First-principles data

tetragonal SnSi4C5 (I-4m2) by PET-OMat-S (machine-learned potential) => shear modulus (Hill average) 151.4 GPa, Young's modulus (Hill average) 357.1 GPa, elastic constant C11 423.1 GPa, elastic constant C12 21.89 GPa, elastic constant C13 112.7 GPa, elastic constant C33 331.2 GPa
orthorhombic Au-Ag-In compound AuAg9In2 (Cmmm) by PET-MAD-S 1.6 (machine-learned potential) => shear modulus (Hill average) 24.91 GPa, Young's modulus (Hill average) 67.78 GPa, Poisson's ratio (Hill average) 0.361, longitudinal speed of sound in a polycrystal 3.267 km/s, transverse speed of sound in a polycrystal 1.526 km/s, elastic Debye temperature 194.9 K
GeSn5N8 (I-4) by PET-OMat-S (machine-learned potential) => shear modulus (Hill average) 45.00 GPa, Young's modulus (Hill average) 115.7 GPa, elastic constant C11 116.1 GPa, elastic constant C12 84.27 GPa, elastic constant C13 72.24 GPa, elastic constant C33 120.3 GPa
SrMg2Bi2 (P-3m1), on the lattice of CaMg2Bi2 by r2SCAN => shear modulus (Hill average) 28.98 GPa, Young's modulus (Hill average) 72.38 GPa, elastic constant C11 88.00 GPa, elastic constant C12 30.05 GPa, elastic constant C13 29.63 GPa
FeSi-type ruthenium monosilicide by PW91 => shear modulus (Hill average) 103.2 GPa, Young's modulus (Hill average) 265.2 GPa, elastic constant C11 296.0 GPa, elastic constant C12 159.1 GPa, elastic constant C44 136.0 GPa
CoCuAl (Imma) by PET-OMat-S (machine-learned potential) => shear modulus (Hill average) 54.00 GPa, Young's modulus (Hill average) 143.1 GPa, Poisson's ratio (Hill average) 0.325, longitudinal speed of sound in a polycrystal 5.646 km/s, transverse speed of sound in a polycrystal 2.873 km/s, elastic Debye temperature 411.5 K
tetragonal Co-Al-Fe compound Co4Al3Fe (P4/mmm) by MACE-MPA-0 (machine-learned potential) => shear modulus (Hill average) 107.1 GPa, Young's modulus (Hill average) 268.2 GPa, elastic constant C11 278.8 GPa, elastic constant C12 132.8 GPa, elastic constant C13 128.4 GPa, elastic constant C33 289.2 GPa
K2PtCl6-type rubidium hexachlorozirconate by PBEsol => shear modulus (Hill average) 6.80 GPa, Young's modulus (Hill average) 17.35 GPa, elastic constant C11 19.74 GPa, elastic constant C12 9.48 GPa, elastic constant C44 8.20 GPa
monoclinic Co-Ni compound Co2Ni (Cm) by PET-OMat-S (machine-learned potential) => shear modulus (Hill average) 95.89 GPa, Young's modulus (Hill average) 243.1 GPa, Poisson's ratio (Hill average) 0.267, longitudinal speed of sound in a polycrystal 5.772 km/s, transverse speed of sound in a polycrystal 3.253 km/s, elastic Debye temperature 487.6 K
trigonal Mn2CoO3 (manganese cobalt oxide) (P-3m1) by SevenNet-l3i5 (machine-learned potential) => shear modulus (Hill average) 55.23 GPa, Young's modulus (Hill average) 146.4 GPa, elastic constant C11 208.6 GPa, elastic constant C12 100.8 GPa, elastic constant C13 101.6 GPa, elastic constant C33 236.7 GPa
hexagonal Fe-Co-Sn compound FeCoSn2 (P6/mmm) by MACE-MPA-0 (machine-learned potential) => shear modulus (Hill average) 63.96 GPa, Young's modulus (Hill average) 163.3 GPa, elastic constant C11 215.4 GPa, elastic constant C12 101.3 GPa, elastic constant C13 55.16 GPa, elastic constant C33 243.1 GPa
wurtzite AlAs (P63mc), on the lattice of GaAs by PBEsol => shear modulus (Hill average) 38.03 GPa, Young's modulus (Hill average) 97.74 GPa, elastic constant C11 132.2 GPa, elastic constant C12 54.27 GPa, elastic constant C13 39.44 GPa; vs observed: unstrained AlAs (F-43m): shear modulus 44 GPa, Young's modulus 116 GPa
Cd8Se2Te3S3 (Pm) by MACE-MPA-0 (machine-learned potential) => shear modulus (Hill average) 13.94 GPa, Young's modulus (Hill average) 37.55 GPa, Poisson's ratio (Hill average) 0.347, longitudinal speed of sound in a polycrystal 3.397 km/s, transverse speed of sound in a polycrystal 1.643 km/s, elastic Debye temperature 175.2 K
cubic CsRbSnCl6 (cesium rubidium tin chloride) (F-43m) by PBE => shear modulus (Hill average) 4.75 GPa, Young's modulus (Hill average) 12.18 GPa, elastic constant C11 14.28 GPa, elastic constant C12 6.82 GPa, elastic constant C44 5.59 GPa
trigonal InGaP2 (indium gallium phosphide) (P3m1) by PBEsol => shear modulus (Hill average) 39.37 GPa, Young's modulus (Hill average) 100.1 GPa, elastic constant C11 127.0 GPa, elastic constant C12 48.49 GPa, elastic constant C13 36.94 GPa
orthorhombic Pd5CoGeSi2 (Amm2) by PET-OMat-S (machine-learned potential) => shear modulus (Hill average) 46.18 GPa, Young's modulus (Hill average) 126.3 GPa, Poisson's ratio (Hill average) 0.368, longitudinal speed of sound in a polycrystal 4.874 km/s, transverse speed of sound in a polycrystal 2.228 km/s, elastic Debye temperature 308.2 K
Ag6AlSb (Pmm2) by PET-OMAD-S (machine-learned potential) => shear modulus (Hill average) 30.38 GPa, Young's modulus (Hill average) 82.52 GPa
orthorhombic AuPb2Ge2 (gold lead germanide) (Aea2) by SevenNet-0 (machine-learned potential) => shear modulus (Hill average) 6.12 GPa, Young's modulus (Hill average) 17.62 GPa
rock-salt PbSe (Fm-3m) by PBE => shear modulus (Hill average) 27.96 GPa, Young's modulus (Hill average) 70.36 GPa, elastic constant C11 119.7 GPa, elastic constant C12 12.81 GPa, elastic constant C44 17.56 GPa; vs observed: shear modulus 26.2 GPa (isotropic average of measured elastic constants), Young's modulus 66.9 GPa (clausthalite), C11 123.7 GPa (300 K), C12 19.3 GPa (rock salt, 298 K), C44 16.42 GPa (rock salt, 195.8 K)
trigonal AlScGaN3 (aluminum scandium gallium nitride) (P3m1) by PET-OMat-S (machine-learned potential) => shear modulus (Hill average) 124.4 GPa, Young's modulus (Hill average) 312.6 GPa, elastic constant C11 432.3 GPa, elastic constant C12 127.6 GPa, elastic constant C13 84.49 GPa, elastic constant C33 464.5 GPa
rhombohedral BiInSe2Te (R3m) by SevenNet-l3i5+D3(BJ) (machine-learned potential) => shear modulus (Hill average) 13.45 GPa, Young's modulus (Hill average) 36.67 GPa, elastic constant C11 63.14 GPa, elastic constant C12 40.27 GPa, elastic constant C13 35.46 GPa, elastic constant C33 55.43 GPa
trigonal InBNP (P3m1) by PBE => shear modulus (Hill average) 73.29 GPa, Young's modulus (Hill average) 184.0 GPa, elastic constant C11 233.2 GPa, elastic constant C12 64.16 GPa, elastic constant C13 49.26 GPa, elastic constant C33 347.8 GPa
tetragonal PbZrO2Se (P4/mmm), in the BaZrO2Se lattice by PBE => shear modulus (Hill average) 47.74 GPa, Young's modulus (Hill average) 120.5 GPa, elastic constant C11 185.2 GPa, elastic constant C12 73.03 GPa, elastic constant C13 24.99 GPa
H2NiO2 (P-3m1) by rev-vdW-DF2 => shear modulus (Hill average) 41.29 GPa, Young's modulus (Hill average) 102.4 GPa, elastic constant C11 172.7 GPa, elastic constant C12 70.80 GPa, elastic constant C13 28.89 GPa, elastic constant C33 68.11 GPa